Simulation summary

With GGA-PBE, we obtain for Mg₂Ni₃B in R3̄m (same cell size and shape as Mg₂Ni₃P) a calculated band gap of 0.00 eV.
With GGA-PBEsol, we obtain for cadmoselite (cadmium selenide) a lattice constant a of 4.308 Å, a lattice constant c of 7.031 Å, a density of 5.625 g/cm³, a mean distance to the nearest neighbour of 2.636 Å, a shortest distance from Cd to its first shell of neighbours of 2.636 Å and a longest distance from Cd to its first shell of neighbours of 2.641 Å. In experiments on it, a = 4.298, c = 7.002 Å (wurtzite, 298 K, X-ray diffraction) and the density is 5.68 g/cm³ (hexagonal, single crystal, 293 K).
With GGA-PBEsol, we obtain for B2 LuAu in Pm3̄m (+3% biaxial (001) strain at constant perpendicular cell length) a resistivity at 300 K of 23.7 μΩ cm.
Calculations on ScInGaN₃ in P3m1 with GGA-PBEsol yield a lowest optical phonon at the zone centre (negative if imaginary) of 110.2 cm⁻¹, a mean electronic relative permittivity of 9.469, a mean linear thermal expansion coefficient at 300 K of 10.62 10⁻⁶/K, a thermal expansion coefficient across the c axis at 300 K of 10.56 10⁻⁶/K, a thermal expansion coefficient along the c axis at 300 K of 10.75 10⁻⁶/K and a mean Grüneisen parameter at 300 K of 2.142.
Calculations on rhombohedral aluminum carbide (at 8 GPa) with GGA-PBEsol yield a lattice constant a of 3.291 Å, a lattice constant c of 24.60 Å, a density of 3.108 g/cm³, a mean distance to the nearest neighbour of 1.938 Å, a shortest distance from C to its first shell of neighbours of 1.893 Å and a longest distance from C to its first shell of neighbours of 2.137 Å. In the lab, Al4C3 (R-3m) at ambient pressure shows a density of 3 g/cm³ (X-ray density, X-ray diffraction). In the lab, Al4C3 (rhombohedral, R-3m) at ambient pressure shows a = 3.325, c = 24.94 Å.
Calculations on B2AsSb in R3m (at 2 GPa) with HSE06@PBE yield a calculated band gap of 1.22 eV.
With DFT-LDA, we obtain for fcc iridium in Fm3̄m ((001) in-plane biaxial strain of -1.5%) a density of states within about 0.2 eV of the Fermi level of 0.871 states/eV per atom, a mean Fermi velocity of 8.233 10⁵ m/s, a Drude plasma energy (mean over directions) of 11.05 eV, a Drude plasma energy (in the basal plane) of 10.96 eV, a Drude plasma energy (along c) of 11.22 eV and a resistivity times mean free path, ρλ (mean over directions) of 3.586 10⁻¹⁶ Ω m². Experiment gives Ir (Fm-3m) a product of resistivity and mean free path of 3.8 10⁻¹⁶ Ω m² (film, 295 K, by Fuchs' model, Fuchs-Sondheimer fit of resistivity against thickness).
Calculations on AlBAs₂ in P4̄m2 (+1% strain along the [100] axis, no transverse cell relaxation) with HSE06@PBE yield a calculated band gap of 1.28 eV.